Simulation summary

Compound; Theory; Volume per atom [Å3/atom]; measured
hexagonal NiTe; DFT (PBEsol); 17.7; volume = 18.45 Å³/atom (diffraction)